PBEsol run on YInN2 in C2/m finished: hole mass (harmonic mean over directions) = 0.616 m_e
LAK run on 2H-YCuO2 finished: mean electron mass = 0.79 electron masses
PET-OMat-S (machine-learned potential) run on ZnHfO3 in R3c finished: bulk modulus = 157 GPa
r2SCAN run on CrNi5Cu2 in I4/mmm finished: lattice constant a = 3.535 Å, lattice constant c = 14.00 Å, density = 8.968 g/cm³, mean distance to the nearest neighbour = 2.478 Å
optB88-vdW run on Sr2ZrNbO6 in C2/m (remark: doubtful: it includes the strain energy of another functional's geometry) finished: energy of formation = -3.35 eV per atom
HSE06 run on SrLa2PbO6 in R-3, lattice fixed to that of CaLa2PbO6 finished: theoretical smallest direct gap = 5.095 eV, median energy of the optical transitions = 9.985 eV
GW (G₀W₀@r2SCAN) run on Ge5S2SeTe2 in I4mm (remark: doubtful) finished: onset of strong absorption (10 per μm) = 0.912 eV
PBEsol run on Ag5Al4 in I4/mmm finished: theoretical band gap = 0.00 eV
PBEsol run on KRbLa2O4 in P-6m2 finished: energy of formation = -2.70 eV per atom
rev-vdW-DF2 run on Hf2TiSSe5 in P3m1, biaxial ε_∥ = +1%, (0001) plane finished: volume = 23.6 Å³ per atom
r2SCAN+D4 run on thiourea (thiocarbamide) in Pnma finished: volume = 10.6 Å³ per atom [observed: volume 11.27 Å³/atom (diffraction)]
r2SCAN run on Ta2V2CrRh in P2/m finished: density of states within about 0.4 eV of the Fermi level = 0.718 states/eV per atom, energy relative to the Amm2 order = 45.50 meV/atom
PET-OMAD-S (machine-learned potential) run on TlCaSbBr6 in P312 finished: shear modulus (Hill average) = 4.92 GPa, Young's modulus (Hill average) = 13.29 GPa, elastic constant C11 = 26.67 GPa, elastic constant C12 = 16.58 GPa, elastic constant C13 = 10.97 GPa, elastic constant C33 = 14.46 GPa
r2SCAN run on ordered RuAs1.5P0.5 in Pm, (001)-plane biaxial strain: +2.4%, cell clamped out of plane finished: energy relative to the unstrained cell = 22.90 meV/atom, mean in-plane stress, positive in tension = 9.038 GPa
r2SCAN+rVV10 run on Zr2Hf2PtSe10 in P3m1, -0.75% uniaxial strain along [11-20] finished: volume = 24.6 Å³ per atom
r2SCAN run on CoAu5In2Bi2 in P3m1 (remark: doubtful) finished: density of states within about 0.2 eV of the Fermi level = 0.420 states/eV per atom
PBEsol run on CaNiPt3S5O3 in Cm (remark: not the ground state) finished: largest spin moment on one atom = 0.000 μB
r2SCAN run on PdCu3Au in Cm, under 4 GPa finished: density of states within about 0.2 eV of the Fermi level = 0.302 states/eV per atom
HSE06 run on WZ gallium monoarsenide, biaxial ε_∥ = +1.5%, (11-20) plane finished: theoretical smallest direct gap = 1.024 eV, hole mass (harmonic mean over directions) = 0.144 m_e, energy relative to the unstrained cell = 4.856 meV/atom, mean in-plane stress, positive in tension = 2.321 GPa [observed: unstrained GaAs (sphalerite, F-43m): band gap 1.43 eV (at Γ); unstrained GaAs (zinc blende, F-43m): hole mass 0.5 m_e]
HSE06 run on MnNi3 in I4/mmm finished: theoretical band gap = 0.00 eV [observed: MnNi3 (ordered fcc, Pm-3m): band gap 0 eV (metallic, no gap)]
PBEsol run on Cr2TaZrC4 in P2/m (remark: not the ground state) finished: energy of formation = -0.29 eV per atom
GAM run on MoNi3 in Pmmm finished: lowest optical phonon at the zone centre (negative if imaginary) = 115.0 cm⁻¹
PBEsol run on Hf3Ti3GeSi2 in P-62m finished: density of states within about 0.2 eV of the Fermi level = 0.542 states/eV per atom, shear modulus (Hill average) = 92.21 GPa, Young's modulus (Hill average) = 229.9 GPa, elastic constant C11 = 276.5 GPa, elastic constant C12 = 81.52 GPa, elastic constant C13 = 110.4 GPa
r2SCAN+rVV10 run on C3H6N8 in P-1 finished: theoretical band gap = 4.30 eV
PBEsol run on In4NAs2Sb in R3m, -1% uniaxial deformation along [0001] finished: volume = 26.1 Å³ per atom
r2SCAN run on RbLaSe2 in R-3m finished: hole mass (harmonic mean over directions) = 0.677 m_e, shear modulus (Hill average) = 20.36 GPa, Young's modulus (Hill average) = 51.03 GPa, elastic constant C11 = 68.14 GPa, elastic constant C12 = 20.53 GPa
PBEsol run on C10H8I2N2Ni in C2/c, lattice fixed to that of C10H8I2N2Pt (remark: doubtful) finished: mean electron mass = 3.43 electron masses
PBEsol run on UAsSb in P4/nmm finished: energy of formation = -0.45 eV per atom
r2SCAN run on Al6AsP5 in Cm, +1% uniaxial strain along [001] finished: longest distance from As to its first shell of neighbours = 2.446 Å, mean transverse strain = -0.241 %
HISS run on C4H8N2O2Se in P-1, under 4.5 GPa finished: mean electron mass = 2.51 electron masses
HSE06 run on AuAgPd2In in R3m finished: density of states within about 0.2 eV of the Fermi level = 0.258 states/eV per atom
LDA run on ordered Mg0.5Cd0.5S in P4/mmm finished: volume = 18.2 Å³ per atom